Computed values

We ran DFT-LDA on I6InNa2Y [R3] and found that its directional harmonic mean hole mass ⟨1/m_h*⟩⁻¹ is 4.401 m0.

When Ir2TaV [I-4m2] is calculated with hybrid DFT (HSE06), the elastic constant C13 is 218.7 GPa, the elastic constant C33 is 442.1 GPa, the elastic constant C44 is 98.66 GPa, the Voigt-Reuss-Hill Poisson ratio ν_VRH is 0.374, the polycrystalline longitudinal sound velocity is 4.907 km/s and the aggregate shear-wave velocity V_S is 2.203 km/s.

We ran DFT (r2SCAN) on Cu2HfRh4Zr5 [I4mm] (ε_biax = +4.5% in the (110) plane, all other strains zero) and found that its DOS near E_F (about ±0.4 eV) is 0.871 states/eV per atom, its strain energy per atom is 65.20 meV per atom and its average in-plane stress (tensile positive) is 12.11 GPa.

When zirconium monotelluride [P-6m2] is calculated with OFR2, the cell volume per atom is 24 Å3/atom. Experiment gives ZrTe (P-6m2) a volume of 23.63 Å³/atom (diffraction).

When B2 cobalt monoaluminide (+3% equibiaxial strain in (111)) is calculated with EAM (force field), the wavenumber of the lowest-lying optical phonon at the Brillouin zone centre (negative if imaginary) is 239.9 1/cm.

When potassium nitrite [Imm2] is calculated with AM05, the cell volume per atom is 19 Å3/atom. In the lab, KNO2 (Cm) shows a volume of 18.41 Å³/atom (diffraction).

We ran HSE06+D3 on Xe [P63/mmc] and found that its cell volume per atom is 72 Å3/atom.

We ran DFT-LDA on ordered Mg0.5Hg0.5Te [P-4m2] and found that its maximum zone-centre vibrational frequency of the computational cell is 260.6 1/cm and its mixing energy relative to HgTe and MgTe in the F-43m structure is 13.70 meV per atom.

When CGeSi10 [P3m1] (+1.5% equibiaxial strain in (11-20)) is calculated with DFT (PBEsol) (remark: doubtful: differences from other cells or methods may come from unequal k-meshes, smearings or other settings; without LO-TO splitting), the highest optical phonon frequency at Γ is 707 1/cm.

When ordered Hg0.75Mg0.25S [P-43m] is calculated with HISS, the theoretical energy gap is 1.7 eV.

We ran hybrid DFT (HSE06) on Ti2Y [R-3m] and found that its wavenumber of the lowest-lying optical phonon at the Brillouin zone centre (negative if imaginary) is 97.81 1/cm.

When chalcopyrite cadmium germanium diphosphide [I-42d] is calculated with TM, the cell volume per atom is 22 Å3/atom. When it is measured, the volume is 22.15 Å³/atom (diffraction).

We ran hybrid DFT (HSE06) on strontium orthovanadate [R-3m] and found that its theoretical energy gap is 5.3 eV. When Sr3V2O8 (R-3m) is measured, the optical gap is 3.75 eV (powder, diffuse reflectance edge).

We ran mBEEF on AlCoHf4 [I422] and found that its cell volume per atom is 18 Å3/atom.

When Nb2Ta3W [Cmmm] is calculated with hybrid DFT (HSE06), the cell volume per atom is 18 Å3/atom.

When LuO6Sr2W [C2/m] is calculated with PET-OMAD-S (machine-learned potential), the bulk modulus B is 135 GPa.